Compound & Space group & System & Method & Remark & Result & experiment \\
\hline
CsCl-type LiAg & - & - & DFT (PBEsol) & - & lattice parameter a 3.109 Å & a = 3.169 Å (CsCl type (B2), at 49.88 at.% Li, X-ray diffraction) \\
Co23B6 & Fm-3m & - & rev-vdW-DF2 & a lower electronic state may exist & average volume per atom 9.6 Å3/atom & volume = 9.87 Å³/atom (diffraction) \\
cation-codoped polar orthorhombic ZrO$_2$ containing Sr (3.12% of cation sites) and Mo (3.12% of cation sites) & - & zero stress, single Zr$_{30}$SrMoO$_{64}$ SQS, single domain, axis 1 ∥ long axis, axis 3 ∥ P (fluorite reference) & DFT (PBEsol) & not checked against measurements & C$_{11}$ 314 GPa; C$_{22}$ 353 GPa; C$_{33}$ 340 GPa; C$_{23}$ 119 GPa; C$_{13}$ 96 GPa; C$_{12}$ 124 GPa & - \\
the fcc Cu(111) / 4 atomic planes of rock-salt HfN(001) / fcc Cu(111) junction & - & listed from the bottom up, matched at 15:8:15 surface cells, strained by up to 1.8%, close-packed rows parallel, the two leads aligned & r2SCAN + Landauer transport & this method missed its lab check on sharp joins of pure metals; an idealized interface & area-normalized resistance 3.19 fΩ m²; average reflection probability R 78.1 %; Landauer G/A 0.2445 ×10¹⁵ S/m² & - \\
HfReSi & P-62m & - & r2SCAN meta-GGA & - & lattice parameter a 6.936 Å; lattice parameter c 3.382 Å & a = 6.924, c = 3.389 Å (X-ray powder diffraction) \\
gallium(III) arsenide & F$\bar{4}$3m, No. 216 & substitutional N on the As site at the (111) intrinsic stacking fault, charge state 0, relative to its bulk site & HSE06 on r2SCAN geometries (VASP) & not checked against measurements & relative energy of the site in a hexagonally stacked layer 0.4 Å from the fault centre towards the anion-terminated face 0.018 eV; site energy at 2.9 Å from the fault center toward the cation face (hexagonal stacking) 0.016 eV; relative defect energy ΔE at a cubic (k) site 3.7 Å from the fault mid-plane towards the anion-polar face 0.009 eV & - \\
single In atom on S-deficient freestanding monolayer 1T-TiS$_2$, with a closest pair of S atoms removed from the top and bottom surfaces & - & - & rev-vdW-DF2 on r2SCAN+rVV10 geometries & the same calculation in r2SCAN+rVV10 missed its lab check; includes a lasting relaxation of the sheet; the empty opening is metastable; a site away from the opening is lower & binding energy at the most stable site, relative to the free atom (positive = bound) 2.94 eV; lowest-energy-site energy with respect to an adatom on the pristine monolayer -0.04 eV & - \\
Pb single atom on defective free-standing 1H-WS$_2$ monolayer with one missing W atom & - & - & rev-vdW-DF2 on r2SCAN+rVV10 geometries & the same calculation in r2SCAN+rVV10 missed its lab check & binding energy at the most stable site, relative to the free atom (positive = bound) 3.43 eV; energy at the top of the pass-through barrier, relative to the atom far from the sheet -1.86 eV; lowest-energy-site energy with respect to an adatom on the pristine monolayer -2.44 eV; energy of the penetration transition state referenced to the adatom on the pristine sheet -0.87 eV & - \\